At the r2SCAN meta-GGA level, SnGe (F-43m) shows an atomic volume of 28.8 Å³/atom. At the r2SCAN+rVV10 level, WSb2F (No. 129) shows an atomic volume of 19.5 Å³/atom. At the r2SCAN+rVV10 level, VHf2N4 (No. 62) shows an atomic volume of 10.3 Å³/atom. At the r2SCAN meta-GGA level, NaSrCd2GeBi (P21/m) shows an atomic volume of 26.9 Å³/atom. According to r2SCAN meta-GGA, ZnFe2GeN4 (R-3m) has an atomic volume of 10.3 Å³/atom. According to r2SCAN meta-GGA, Ga3O4 (No. 58) has an atomic volume of 11.4 Å³/atom. According to r2SCAN meta-GGA, Ga2SiO5 (Pnma) has an atomic volume of 11.2 Å³/atom. According to r2SCAN+rVV10, Ru3MgSb3 (No. 1) has an atomic volume of 18.0 Å³/atom. According to HSE06 hybrid DFT, NaCuO2 (Fd-3m) has an atomic volume of 9.9 Å³/atom. In the lab, NaCuO2 (C2/m) shows a volume of 11.44 Å³/atom (diffraction). At the r2SCAN meta-GGA level, Sc2Pd3PtGa2 (P3m1) shows an atomic volume of 17.0 Å³/atom. According to vdW-DF3-opt2, hexagonal Bi2Ge2Te5 (No. 164) has an atomic volume of 31.2 Å³/atom. According to r2SCAN meta-GGA, VMg2O4 (No. 8) has an atomic volume of 10.4 Å³/atom. According to r2SCAN+rVV10, Zn2Al2PN5 (Cmc21) has an atomic volume of 10.4 Å³/atom. At the r2SCAN meta-GGA level, FeMn3Ta2 (No. 194) shows an atomic volume of 13.6 Å³/atom. According to r2SCAN meta-GGA, Y2Sr2Se5 (No. 58) has an atomic volume of 28.6 Å³/atom. According to r2SCAN meta-GGA, AlFeLiH6 (No. 146) has an atomic volume of 7.6 Å³/atom. At the r2SCAN+U level, NaFe3O5 (F23) shows an atomic volume of 14.1 Å³/atom. According to r2SCAN+rVV10, BiZnZr (No. 129) (treated as non-magnetic) has an atomic volume of 22.6 Å³/atom. At the r2SCAN+rVV10 level, AlInCuTe4 (No. 4) shows an atomic volume of 30.9 Å³/atom. According to r2SCAN meta-GGA, WVSi2 (No. 71) has an atomic volume of 13.6 Å³/atom. According to r2SCAN meta-GGA, Y2TiN2 (P4/nmm) has an atomic volume of 15.6 Å³/atom. At the r2SCAN meta-GGA level, Mn7C (No. 10) shows an atomic volume of 13.5 Å³/atom. At the r2SCAN meta-GGA level, NiSn2 (Fm-3m) shows an atomic volume of 20.1 Å³/atom. According to r2SCAN+U, NiMgO2 (No. 227) has an atomic volume of 9.2 Å³/atom. According to r2SCAN+rVV10, PtMoO5 (P21) has an atomic volume of 11.2 Å³/atom. At the r2SCAN meta-GGA level, SrCu2Sn2Bi4 (P2/m) shows an atomic volume of 28.1 Å³/atom. According to r2SCAN meta-GGA, Ga3BaSbO5 (No. 74) has an atomic volume of 17.6 Å³/atom. According to r2SCAN meta-GGA, Ag2InGe (Cmcm) (no spin) has an atomic volume of 20.2 Å³/atom. According to r2SCAN+rVV10, MoBiS3 (No. 14) has an atomic volume of 20.3 Å³/atom. At the r2SCAN meta-GGA level, NbMg2N3 (No. 14) shows an atomic volume of 10.5 Å³/atom. According to r2SCAN meta-GGA, Zn5Ta3Ba (No. 187) has an atomic volume of 20.5 Å³/atom. At the r2SCAN+U level, VCu3O5 (No. 12) shows an atomic volume of 12.4 Å³/atom.